YSbSe$_{3}$ [P2$_{1}$/m], manganese on the antimony site (Mn$_{Sb}$), in the growth regime where the defect forms most readily by r2SCAN+rVV10 with HSE06 band edges (remark: further charges may be stable) => defect formation energy ΔH$_{D}$,q (q = -1, E$_{F}$ = E$_{V}$) 0.92 eV
Cr2S2BrCl [Pmm2] by r2SCAN+rVV10 shifted to the HSE06 gap => α$_{direct}$ at λ = 589 nm 8.1 per μm
ordered Mg$_{0.2}$Cd$_{0.8}$Se [R3m] by r2SCAN+rVV10 => Mg RMS displacement per axis at 298 K 0.133 Å, Cd RMS displacement per axis at 298 K 0.153 Å, Se RMS displacement per axis at 298 K 0.133 Å
FeCuGe$_{4}$ [I4/mcm] by r2SCAN + spin-orbit coupling => orbital contribution to the Fe magnetic moment with spins oriented along the c axis 0.032 Bohr magnetons, orbital magnetic moment of iron with spins along the a axis 0.042 Bohr magnetons
VMnCoIr [Pmmm] by DFT-r2SCAN => V$_{zz}$(Ir) 10.9 ×10²¹ V/m², η$_{Q}$(Ir) 0.76, Ir quadrupolar coupling constant C$_{Q}$ (absolute value) 215 MHz, highest nuclear quadrupole resonance frequency of iridium 118 MHz
ordered Sr$_{1.5}$Ca$_{0.5}$Zn [P4mm] by DFT-r2SCAN => Sr 4d contribution to N(E$_{F}$) in states per eV per Sr atom 0.57, Ca 3d contribution to N(E$_{F}$) in states per eV per Ca atom 0.50, Zn 3d contribution to N(E$_{F}$) in states per eV per Zn atom 0.005
La$_{4}$NiSn [P2$_{1}$/m], tin-119 Mössbauer spectra by DFT-r2SCAN => Sn IS vs. CaSnO$_{3}$ or SnO$_{2}$ 1.88 mm/s, nuclear quadrupole splitting of Sn 0.46 mm/s, V$_{zz}$(Sn) -5.41 ×10²¹ V/m², η$_{Q}$(Sn) 0.34
orthorhombic-I HfO2 [Pbca], Al on Hf's site, in the growth that favours it most by r2SCAN with HSE06 band edges => defect formation energy with E$_{F}$ halfway between the VBM and CBM 1.21 eV
CaBi$_{2}$O$_{4}$ [C2/m], manganese on the calcium site (Mn$_{Ca}$), in the growth regime where the defect forms most readily by r2SCAN with HSE06 band edges (remark: further charges may be stable) => defect formation energy with E$_{F}$ halfway between the VBM and CBM -0.07 eV
Ag3(PF6)F2 [C222] by r2SCAN + spin-orbit coupling (remark: The holes are so heavy that they may hop rather than move in bands, which the calculation assumes) => a-axis Seebeck coefficient α$_{a}$ (undoped, T = 900 K) -861 uV/K, undoped thermopower at 900 K with ∇T along b -1016 uV/K, Seebeck tensor component S$_{cc}$ at 900 K without doping -967 uV/K
Mg$_{2}$InSbN$_{4}$ [Pmn2$_{1}$], positive charge carriers (holes) by HSE06 + spin-orbit coupling => (S²σ/τ)_max at T = 300 K 13 ×10¹⁰ W/(m K² s), (S²σ/τ)_max at T = 600 K 32 ×10¹⁰ W/(m K² s), (S²σ/τ)_max at T = 900 K 45 ×10¹⁰ W/(m K² s)
Bi$_{2}$Ge$_{3}$S$_{6}$ [R3m], n-type carriers by HSE06 + spin-orbit coupling => (S²σ/τ)_max at T = 300 K 0.85 ×10¹⁰ W/(m K² s), (S²σ/τ)_max at T = 600 K 1.3 ×10¹⁰ W/(m K² s), (S²σ/τ)_max at T = 900 K 1.4 ×10¹⁰ W/(m K² s)
Fe$_{2}$ScF$_{9}$ [P$\bar{3}$m1] by r2SCAN + spin-orbit coupling => orbital contribution to the Fe magnetic moment with spins oriented along the c axis 0.011 Bohr magnetons, orbital magnetic moment of iron with spins along the a axis 0.011 Bohr magnetons
Y$_{3}$Al$_{2}$ [P4$_{2}$/mnm] by DFT-r2SCAN => formation energy from the elements -0.40 eV atom⁻¹ [observed: formation enthalpy -234.4 kJ/mol, or -0.4859 eV/atom (Calvet calorimetry)]
Au$_{2}$Ga$_{2}$Bi [I4/mmm] by DFT-r2SCAN => V$_{zz}$(Au) -14.6 ×10²¹ V/m², η$_{Q}$(Au) 0.00, Au quadrupolar coupling constant C$_{Q}$ (absolute value) 194 MHz, highest nuclear quadrupole resonance frequency of gold 96.8 MHz
Ba$_{3}$Sc(CO$_{3}$)F$_{7}$ [Cmcm], sulfur on the fluorine site (S$_{F}$), 16h position, fractional coordinates 0.12, 0.24, 0.5, optimal growth conditions for forming this defect by r2SCAN with HSE06 band edges (remark: further charges may be stable) => defect formation energy ΔH$_{D}$,q (q = +2, E$_{F}$ = E$_{V}$) -0.79 eV